Calculations on TiRh7 (Fm-3m) (+3% biaxial strain in the (001) plane) with PBEsol yield a density of states within about 0.2 eV of the Fermi level of 0.944 states/eV per atom, an energy relative to the unstrained cell of 31.13 meV/atom and a mean in-plane stress, positive in tension of 11.51 GPa.
With optB86b-vdW, we obtain for Y2PdAg (Fm-3m, no. 225) (remark: doubtful: it includes the strain energy of another functional's geometry) a formation energy of -0.6 eV/atom.
With LDA, we obtain for Hf3SSe5 (P3m1, no. 156) (remark: doubtful: the gap is so narrow that the bands may be crossed or inverted) a computed smallest direct gap of 1.056 eV.
With r²SCAN, we obtain for ordered In0.25Ga0.75P0.5As0.5 (P3m1, no. 156) a lowest optical phonon at the zone centre (negative if imaginary) of 48.75 cm⁻¹.
With PBEsol, we obtain for HfPtCu2 (P4/mmm) a formation energy of -0.3 eV/atom.
With PBEsol, we obtain for YVOSe2 (C2/m, no. 12) a volume of 17 Å³/atom.
Calculations on ordered GaP0.5Sb0.5 (C2/m, no. 12) with PBEsol (remark: without LO-TO splitting) yield a highest zone-center phonon of 192 cm-1.
Calculations on WSSe (R3m, no. 160) ((0001) biaxial strain, ε = +0.5%) with GFN1-xTB (tight binding) (remark: doubtful: it relaxed to a cell whose proportions differ from the given one's by over 8%; without LO-TO splitting) yield a highest zone-center phonon of 416 cm-1. In the lab, WSSe (P3m1) shows a highest zone-centre phonon of 422 cm⁻¹ (film, 1 layer, 10 K, Raman).
With MACE-MPA-0 (machine-learned potential), we obtain for VNi5 (P4/mmm, no. 123) a bulk modulus of 200 GPa.
With r2SCAN+D3(BJ)-ATM, we obtain for Hf3NbCN3 (Amm2) a volume of 12 Å³/atom.
With r²SCAN, we obtain for V4GaGe (P4/mmm) (remark: without LO-TO splitting) a highest zone-center phonon of 335 cm-1.
Calculations on Cd3Zn3S4Se2 (P3m1, no. 156) with HSE06 yield an electron effective mass of 0.16 m_e.
Calculations on Cs2KZrOCl5 (I4mm, no. 107) with PBEsol (remark: doubtful) yield a hole mass (harmonic mean over directions) of 1.644 m_e.
Calculations on ordered Sn0.5Si0.5O2 (C2221, no. 20) with SevenNet-0+D3(BJ) (machine-learned potential) yield a lowest optical phonon at the zone centre (negative if imaginary) of 61.52 cm⁻¹.
Calculations on GdYMn2Fe2Si4 (C222, no. 21) with HSE06 yield a density of states within about 0.4 eV of the Fermi level of 0.271 states/eV per atom, a spin polarisation near the Fermi level of -27.72 % and a largest spin moment on one atom of 7.031 μB.
Calculations on LiLu2RuO6 (P21/c, no. 14) (uniaxial strain ∥ [010]: -2.4%, transverse dimensions constant) with HSE06 yield a lowest optical phonon at the zone centre (negative if imaginary) of 60.10 cm⁻¹.
Calculations on Au2Al3 (P-3m1, no. 164) with PBEsol yield a Drude plasma energy (mean over directions) of 6.816 eV, a Drude plasma energy (in the basal plane) of 7.020 eV, a Drude plasma energy (along c) of 6.388 eV, a resistivity times mean free path, ρλ (mean over directions) of 11.53 10⁻¹⁶ Ω m², a resistivity times mean free path, ρλ (in the basal plane) of 11.02 10⁻¹⁶ Ω m² and a resistivity times mean free path, ρλ (along c) of 12.71 10⁻¹⁶ Ω m².
With vdW-DF2, we obtain for BaSrAsBr (R3m, no. 160) (remark: without LO-TO splitting) a highest zone-center phonon of 152 cm-1.
With MACE-MPA-0 (machine-learned potential), we obtain for Sr2N2Cl (C2/c, no. 15) ((001) biaxial strain, ε = -3%) a volume of 20 Å³/atom.
Calculations on MgGa2SeSTe2 (P1, no. 1) with HSE06 yield a formation energy of -0.8 eV/atom.
Calculations on ZnGa2SnN4 (I-42m) with r²SCAN yield a hole mass (harmonic mean over directions) of 0.283 m_e.
With r2SCAN+rVV10, we obtain for Ge2PtSe6 (C2/m, no. 12) a volume of 23 Å³/atom.
With HSE12s+SOC, we obtain for Ba4SbTe2Cl (I4/mmm, no. 139) (in the unit cell of Sr4SbTe2Cl) a computed smallest direct gap of 0.431 eV.
With HISS, we obtain for ordered PbS0.8Te0.2 (I-4m2, no. 119) a computed smallest direct gap of 1.045 eV and a hole mass (harmonic mean over directions) of 0.542 m_e.
With HSE12s, we obtain for PtAl4Ge (P4/mmm, no. 123) a density of states within about 0.2 eV of the Fermi level of 0.176 states/eV per atom.
With r²SCAN, we obtain for MgYZn2Al (I-4m2) (on the lattice of MgYZn2In) a lowest optical phonon at the zone centre (negative if imaginary) of 94.44 cm⁻¹.
With SevenNet-0 (machine-learned potential), we obtain for HfTi2PtAu2Al3 (Amm2, no. 38) a lowest optical phonon at the zone centre (negative if imaginary) of 59.83 cm⁻¹.
Calculations on SrRu2O6 (P-31m, no. 162) with r²SCAN yield a volume of 14 Å³/atom.
With DD-r2SCANH, we obtain for In2GaN3 (P-3m1, no. 164) a computed smallest direct gap of 1.692 eV.
Calculations on MgHfO3 (R-3, no. 148) with MS0 (remark: doubtful) yield a hole mass (harmonic mean over directions) of 2.136 m_e.
With PET-OMat-S (machine-learned potential), we obtain for HfPd6Cd (P4/mmm) a lowest optical phonon at the zone centre (negative if imaginary) of 88.75 cm⁻¹.
Calculations on NaBeSb (P-6m2, no. 187) with LDA yield a volume of 22 Å³/atom. Measurements on NaBeSb (P63/mmc) find a volume of 23.10 Å³/atom (diffraction).